Simulation summary

Within r²SCAN+rVV10, LaBO2F2 [C2, #5] is found to have a mean atomic volume of 12.3 A^3/atom.

SrCeN2 [R-3m, #166] was studied in r²SCAN, where its mean atomic volume equals 17.1 A^3/atom. Experiment gives it a volume of 17.00 Å³/atom (diffraction).

Within r²SCAN, orthorhombic potassium magnesium chloride is found to have a mean atomic volume of 24.1 A^3/atom.

BaCuF4 [R-3, #148] was studied in GGA-PBE, where its mean atomic volume equals 17.7 A^3/atom. When BaCuF4 (Cmc21) is measured, the volume is 14.46 Å³/atom (diffraction).

Within r²SCAN+U, NaMnB2O5 [P1] is found to have a mean atomic volume of 10.6 A^3/atom.

β-Na2ThF6 was studied in r²SCAN+rVV10, where its mean atomic volume equals 12.8 A^3/atom.

FeAuF4 [Pmna, #53] was studied in r²SCAN+U, where its mean atomic volume equals 15.4 A^3/atom.

FeB-type YbAg was studied in r²SCAN, where its mean atomic volume equals 25.2 A^3/atom. Measurements on it find a volume of 26.72 Å³/atom (diffraction).

Within r²SCAN+U+rVV10, CsCrF4 [C2/c, #15] is found to have a mean atomic volume of 19.1 A^3/atom. When CsCrF4 (P-62m) is measured, the volume is 17.28 Å³/atom (293 K, diffraction).

Pd4Se [P-421c] was studied in r²SCAN, where its mean atomic volume equals 15.8 A^3/atom.

Within r²SCAN, potassium tetrafluorocuprate(II) [Cmce, #64] is found to have a mean atomic volume of 15.4 A^3/atom. In experiments on it, the volume is 15.85 Å³/atom (diffraction).

PaAs2 [P4/nmm] was studied in r²SCAN, where its mean atomic volume equals 21.8 A^3/atom. As measured, it has a volume of 21.33 Å³/atom (diffraction).

Within r²SCAN, LiPtPb [P6_3/mmc, #194] is found to have a mean atomic volume of 18.9 A^3/atom.

Within r²SCAN+rVV10, SrCdSiS4 [Ama2, #40] is found to have a mean atomic volume of 23.7 A^3/atom.

Within r²SCAN, CaBiO2Br [P21/m] is found to have a mean atomic volume of 21.1 A^3/atom.

NaV2O4 [P2/c, #13] was studied in r²SCAN+rVV10, where its mean atomic volume equals 11.6 A^3/atom. Experiment gives NaV2O4 (C2/c) a volume of 11.58 Å³/atom (293 K, diffraction).